Crystal, Space group, Functional, Calculated band gap [eV], expt.
triclinic SrGeO3, No. 2, HSE06, 5.40, "SrGeO3 (cubic perovskite, Pm-3m): band gap = 2.7 eV"
hexagonal PtNaP, No. 187, PBEsol, 0.00, -
ThMg2Sn2, P-3m1, r2SCAN+rVV10, 0.00, -
cubic RuMg2H6, No. 225, HSE06, 4.54, -
tetragonal La2PbS4, No. 122, HSE06 with spin-orbit coupling, 2.54, -
orthorhombic SiS2, -, r2SCAN, 3.30, -
tetragonal Pd2LiH2, No. 139, PBEsol, 0.00, -
AgGaGeSe4, I-4, DD-r2SCANH with spin-orbit coupling, 2.45, AgGaGeSe4 (tetragonal): band gap = 2.27 eV
Rb4ZnO3, P63/mmc, r2SCAN, 0.84, -
RbIBr2, R-3m, DD-r2SCANH with spin-orbit coupling, 3.51, -
tetragonal InRh4Ti2Li, No. 123, r2SCAN, 0.00, -
cubic TlF, No. 225, HSE06, 2.86, -
Li3NbO4, I-43m, PBE0, 6.41, -
CuScTe2, Fd-3m, HSE06, 0.00, -
CoSn2, I4/mcm, r2SCAN, 0.00, -
orthorhombic VBiSr2O6, No. 36, HSE06, 4.18, -